formula & symmetry & case & measured & method & remark & result \\
\hline
Ru2IrNi2Al5 & P4mm & - & - & PBE & doubtful: it includes the strain energy of another functional's geometry & formation enthalpy -0.70 eV atom⁻¹ \\
Ga3Al2PSb4 & Imm2 & (100) surface, 6.4 Å film & - & PBE & - & E$_{vac}$ − E$_F$ 4.57 eV \\
ZnNiS$_4$ & No. 14 & - & - & PET-OMat-S (machine-learned potential) & - & formation enthalpy -0.29 eV atom⁻¹ \\
(1 0 0) Ru$_2$LaSi$_2$ surface & No. 139 & 8.4 Å thick film & - & r²SCAN & - & E$_{vac}$ − E$_F$ 4.22 eV \\
1T-TiSe2 & P-3m1 & sheet, 4 layers & - & optB88-vdW & - & E$_{vac}$ − E$_F$ 5.65 eV \\
SnHfS$_3$Se & No. 156 & neutral S monovacancy (site 2 of 3), supercell of 24 atoms & - & r²SCAN+D3(BJ) & - & average outward displacement of the defect's nearest neighbors 0.069 Å; maximum host-atom displacement Δr$_{max}$ 0.069 Å \\
ordered Ge$_{0.9}$Si$_{0.1}$ & No. 8 & - & - & HSE06@PBE & - & calculated widest DOS gap near the Fermi level E$_F$ 0.921 eV; calculated gap between the highest occupied and lowest unoccupied levels 0.921 eV \\
(1 1 0) ordered Mg$_{0.5}$Zn$_{0.5}$O surface & No. 123 & 17.0 Å thick film & - & PBEsol & - & E$_{vac}$ − E$_{VBM}$ 4.56 eV \\
chalcopyrite MgSiN2 & I-42d & (110) surface, 6.5 Å film & MgSiN2 (Pna21): smallest direct gap 6.35 eV (film, optical transmittance) & PBE0@PBE & - & calculated minimum direct band gap 4.718 eV \\
ordered CdTe$_{0.75}$Se$_{0.25}$ & No. 215 & - & - & PET-MAD-S 1.6+D3(BJ) (machine-learned potential) & - & VRH shear modulus G 12.85 GPa; VRH Young's modulus 34.97 GPa; ΔH$_{mix}$ relative to CdTe (F$\bar{4}$3m) and CdSe (F$\bar{4}$3m) 9.319 meV atom⁻¹; Voigt-Reuss-Hill Poisson ratio ν$_{VRH}$ 0.360; v$_L$ (polycrystal) 3.201 km/s; transverse elastic wave velocity in the polycrystal 1.497 km/s \\
(1 0 0) ordered Ga$_{0.8}$Al$_{0.2}$P surface & No. 44 & 5.8 Å thick film & - & r²SCAN+D3(BJ) & - & EA 4.99 eV \\
NiCo$_2$Fe$_2$ & No. 44 & - & - & PBE & - & formation enthalpy 0.01 eV atom⁻¹ \\